Computed values

crystal & space group & case & functional & remark & largest spin moment on one atom [μB] & experimental value \\
\hline
Li$_2$CuW$_2$O$_8$ & P$\bar{1}$ & - & r²SCAN & - & 0.668 & ordered moment 0.65 μB (for Cu, 1.5 K, neutron powder diffraction) \\
MnBi$_2$Te$_4$ & R$\bar{3}$m & two-dimensional structure, 2-layer stack & SCAN & - & 4.331 & - \\
(11$\bar{2}$0) manganese(II) telluride surface & P6$_3$/mmc & d$_{slab}$ = 6.2 Å & HSEsol & not the ground state & 4.362 & - \\
(100) TiVO$_4$ surface & Cmmm & d$_{slab}$ = 9.6 Å & LDA & doubtful: differences from other cells or methods may come from unequal k-meshes, smearings or other settings & 0.688 & - \\
H2NiO2 & P-3m1 & under +0.75% of biaxial strain in the (0001) plane & r²SCAN+rVV10 & - & 1.690 & unstrained H2NiO2 (beta, brucite type, P-3m1): ordered moment 2 μB (powder, for Ni, neutron diffraction) \\
VNbO$_4$ & Pmma & - & HSEsol & - & 1.704 & - \\
V3Al & Pm-3n & Pb substituting for Al, 1 in 8 & GGA-PBEsol & - & 0.000 & - \\
VOCl & Pmmn & sheet, 2 layers & r²SCAN+rVV10 & - & 1.511 & - \\
KEuAu2Al2 & Cm & (010) surface, 7.3 Å film & GGA-PBE & - & 6.870 & - \\
Sn2PtS6 & P-3m1 & N substituting for S (site 1 of 3), 1 in 24 & PBE+D3(BJ) & - & 0.523 & - \\
ZrRuO$_4$ & Cmmm & - & GGA-PBEsol & - & 1.135 & - \\
Fe$_4$C & Pm$\bar{3}$m & O substituting for C, doped with 25% oxygen & LDA & - & 2.742 & - \\